According to PBE0, ZrSi2O6 (space group C2/c) has an electronic band gap at the PBE0 level of 7.57 eV.
Measurements on GaAgSe2 (I-42d) find a band gap of 1.79 eV. According to PBE0, chalcopyrite GaAgSe2 (space group I-42d) has an electronic band gap at the PBE0 level of 2.05 eV.
At the PBE0 level, HgP2 (space group P-3m1) shows an electronic band gap at the PBE0 level of 0.63 eV.
Measurements on GaNdO3 (Pnma) find a band gap of 3.8 eV (single crystal). At the PBE0 level, GaNdO3 (space group P63cm) (remark: 4f levels left out) shows an electronic band gap at the PBE0 level of 5.03 eV.
At the PBE0 level, Zr2TiO6 (space group P42/mnm) shows an electronic band gap at the PBE0 level of 4.96 eV.